Computed values

| compound | symmetry | experimental value | method | remark | result |
|---|---|---|---|---|---|
| TaFe6Ge6 | P6/mmm | - | DFT (PBE) | - | largest atomic moment 2.04 μB; magnetisation 0.00 T; size of the spin polarisation at Fermi level 0.0 %; lead of parallel spins over the best other order -46 meV per magnetic atom |
| Na₃Os₄O₁₂ | R-3m | - | DFT (r2SCAN) | - | largest atomic moment 1.08 μB; magnetisation 0.00 T; size of the spin polarisation at Fermi level 0.0 %; lead of parallel spins over the best other order -95 meV per magnetic atom |
| Co₂TaWTe₂ | R3m | - | r2SCAN+rVV10 | the magnetic order is undecided | largest atomic moment 0.51 μB; magnetisation 0.09 T; size of the spin polarisation at Fermi level 97 %; lead of parallel spins over the best other order 0.0 meV per magnetic atom |
| CrZnSbTe | P6₃mc | - | DFT (r2SCAN) | the magnetic order is undecided | largest atomic moment 3.29 μB; magnetisation 0.36 T; size of the spin polarisation at Fermi level 73 %; lead of parallel spins over the best other order 2.2 meV per magnetic atom |
| HgF2 | P-6m2 | - | DFT (r2SCAN) | the magnetic order is undecided | largest atomic moment 0.06 μB; magnetisation 0.01 T; size of the spin polarisation at Fermi level 73 %; lead of parallel spins over the best other order 2 meV per magnetic atom |
| sodium iron arsenide (NaFeAs) | P4/nmm | ordered moment 0.1 μB (for Fe, roughly, in the orthorhombic phase that forms on cooling) | DFT (PBEsol) | - | largest atomic moment 1.21 μB; magnetisation 0.00 T; size of the spin polarisation at Fermi level 0.0 %; lead of parallel spins over the best other order -25 meV per magnetic atom |
| SrLaFe₂O₆ | C2/m | - | r2SCAN+U | the magnetic order is undecided | largest atomic moment 3.88 μB; magnetisation 0.39 T; size of the spin polarisation at Fermi level 100 %; lead of parallel spins over the best other order -35 meV per magnetic atom |
| Tl₃FeF₆ | P2₁/c | - | r2SCAN+rVV10 | - | largest atomic moment 4.00 μB; magnetisation 0.00 T; lead of parallel spins over the best other order -3 meV per magnetic atom |
| CsFe₂P₂ | I4/mmm | - | r2SCAN+rVV10 | - | largest atomic moment 2.46 μB; magnetisation 0.00 T; size of the spin polarisation at Fermi level 0.0 %; lead of parallel spins over the best other order -228 meV per magnetic atom |
| Cs₄CuO₄ | C2/m | - | r2SCAN+rVV10 | the magnetic order is undecided | largest atomic moment 0.23 μB; magnetisation 0.06 T; lead of parallel spins over the best other order 0.0 meV per magnetic atom |
| Cs2KVF6 | Fm-3m | - | r2SCAN+U | the magnetic order is undecided | largest atomic moment 1.54 μB; magnetisation 0.13 T; lead of parallel spins over the best other order 0.0 meV per magnetic atom |
| Fe3AlC | R-3m | - | DFT (r2SCAN) | - | largest atomic moment 2.13 μB; magnetisation 0.00 T; size of the spin polarisation at Fermi level 0.0 %; lead of parallel spins over the best other order -82 meV per magnetic atom |